Calculated properties

Compound & Space group & System & Functional & Remark & Volume per atom [Å³/atom] & measured \\
\hline
AlB$_{7}$P$_{8}$ & P-6m2, #187 & - & PET-MAD-S 1.6+D3(BJ) (machine-learned potential) & - & 17 & - \\
MoReS$_{3}$Se & Pmm2, #25 & +1.6% uniaxial strain along [010] & rev-vdW-DF2 & - & 18 & - \\
BaSrTi$_{2}$O$_{6}$ (BST 50/50) & Imm2, #44 & -1.2% uniaxial strain along [100] & rigid-ion Morse (force field) & doubtful & 12 & - \\
LiNaSe$_{2}$ & P6$_{3}$/mmc, #194 & - & PBEsol & - & 22 & - \\
Br$_{2}$CsISn perovskite & P4/mmm, #123 & +2% uniaxial strain along [110] & PBEsol & - & 42 & - \\
PdRuSc & Imma, #74 & - & MACE-MPA-0 (machine-learned potential) & - & 17 & - \\
MnO$_{4}$PbPt & Pbam, #55 & - & PBE+U & - & 14 & - \\
GeMn$_{2}$Si & P2$_{1}$, #4 & - & MACE-MPA-0 (machine-learned potential) & - & 13 & - \\
CuPt-ordered AlInP$_{2}$ & - & - & PET-MAD-S 1.6 (machine-learned potential) & - & 23 & - \\
Ag$_{3}$AuI$_{4}$In$_{4}$N$_{4}$ & C2, #5 & +2.4% uniaxial strain along [010] & PBE & - & 25 & - \\
Si$_{8}$TaTi$_{2}$Zr & Pmm2, #25 & - & PBEsol & - & 15 & - \\
AsIn$_{6}$P$_{4}$Sb & Pm, #6 & - & PET-MAD-S 1.6+D3(BJ) (machine-learned potential) & - & 27 & - \\
GaIn$_{3}$ & Cmmm, #65 & at 3 GPa & PET-OMat-S (machine-learned potential) & - & 24 & - \\
Ge$_{7}$Sn & P3m1, #156 & - & PBEsol & - & 24 & - \\
Cd$_{4}$Se$_{3}$Te & P4/mmm, #123 & - & rev-vdW-DF2 & - & 24 & - \\
Ti & Im-3m & - & PBEsol & - & 17 & volume = 17.68 Å³/atom (298 K, diffraction) \\
CuInO$_{6}$Sn$_{2}$ & Pmm2, #25 & - & MACE-MPA-0 (machine-learned potential) & - & 15 & - \\
Ga3SbAs2 & P3m1 & - & PET-OMAD-S (machine-learned potential) & - & 25 & - \\
Ga$_{2}$Na$_{6}$Zn & R-3m, #166 & - & PBEsol & doubtful & 26 & - \\
O$_{6}$Sr$_{2}$TiZr & P4/mcc, #124 & +1% biaxial strain in the (001) plane & PET-OMAD-S (machine-learned potential) & - & 13 & - \\
La$_{2}$MnNiS$_{6}$ & Fm-3m, #225 & at 7.5 GPa & PBEsol & - & 17 & - \\
C$_{2}$Ga$_{2}$Mg & P-6m2, #187 & - & PBEsol & - & 13 & - \\
Ni2PdSn & Fm-3m & - & r2SCAN & - & 14 & - \\
Ti3SnO8 & C2/m & +2.4% biaxial strain in the (001) plane & rigid-ion Morse (force field) & - & 11 & - \\
GeN$_{8}$Si$_{2}$Sn$_{2}$Zr & Pm, #6 & - & PBE & - & 14 & - \\
ZnIn$_{2}$O$_{4}$ (zinc indate) & Pnma, #62 & - & PBEsol & - & 13 & - \\
B11 TiAg & P4/nmm & +1.6% biaxial strain in the (110) plane & MACE-MPA-0 (machine-learned potential) & - & 18 & unstrained TiAg (P4/mmm): volume = 17.17 Å³/atom (diffraction) \\
Mn4SSeTe2 & R3m & - & PBE & - & 28 & - \\
NbMoSe2Te2 & Pm & - & PBE+D3(BJ) & - & 23 & - \\
F$_{6}$LiMnNi & C2/c, #15 & - & PBE+U & - & 11 & - \\
HfSe$_{4}$Ti & P-3m1, #164 & +2% uniaxial strain along [11-20] & rev-vdW-DF2 & - & 23 & - \\
Ga5As4Sb & R3m & - & MACE-MPA-0 (machine-learned potential) & - & 25 & - \\